We ran HSE06@PBE on neutral Mo$_\text{S}$ in hexagonal MoSSe (P-6m2, No. 187) ((0001)-oriented, in-plane biaxial strain of +2%, supercell size 24 atoms) (remark: doubtful: the step to a band edge, which was taken from another method's bands, may not hold here) and found that its theoretical largest gap near E$_{F}$ is 0.629 eV and its theoretical highest occupied to lowest unoccupied eigenvalue gap is 0.629 eV. As measured, MoSSe (P3m1) has an optical gap of 1.78 eV (film, 1 layer, 0 K, photoluminescence of the neutral exciton).